First-principles data

We ran PET-OMat-S (machine-learned potential) on MoN4TaW2 in #187 and found that its VRH shear modulus G is 221.1 GPa, its Hill-averaged Young's modulus is 553.1 GPa, its elastic stiffness coefficient c11 is 637.5 GPa, its elastic stiffness coefficient c12 is 259.0 GPa, its elastic stiffness coefficient c13 is 194.0 GPa and its elastic stiffness coefficient c33 is 766.0 GPa. When Y5BSe4 in I4/m is calculated with OFR2, the D(E) averaged from about 0.4 eV below to about 0.4 eV above EF is 0.339 states/eV per atom. When antimony sulfide in #11 is calculated with rVV10, the atomic volume is 26.3 Å^3/atom. As measured, Sb2S3 (Pnma) has a volume of 24.25 Å³/atom (diffraction). When C4HfNbTa2 in #25 is calculated with DFT-LDA, the D(E) averaged from about 0.4 eV below to about 0.4 eV above EF is 0.317 states/eV per atom. We ran DFT-LDA on a Fe dopant on a Ni site in CuAl2-type NiTa2 (substitution level 1/8) and found that its D(E) averaged from about 0.4 eV below to about 0.4 eV above EF is 0.945 states/eV per atom. When a Lu dopant on an Ag site in silver tetracyanoborate in #215 (substitution level 1/4) is calculated with DFT (PBEsol) (remark: doubtful: differences from other cells or methods may come from unequal k-meshes, smearings or other settings), the largest local magnetic moment (spin contribution) is 0.158 Bohr magnetons. We ran HSE12s+SOC on BaCaO6SrTc in #82 and found that its D(E) averaged from about 0.4 eV below to about 0.4 eV above EF is 0.263 states/eV per atom. We ran r2SCAN meta-GGA on a Si dopant on a C site (site 5 of 6) in C3HfNbTa in #156 (substitution level 1/24) and found that its unit-cell parameter a is 3.189 Å, its c is 16.07 Å and its lattice volume change on a per-atom basis is 2.051 %.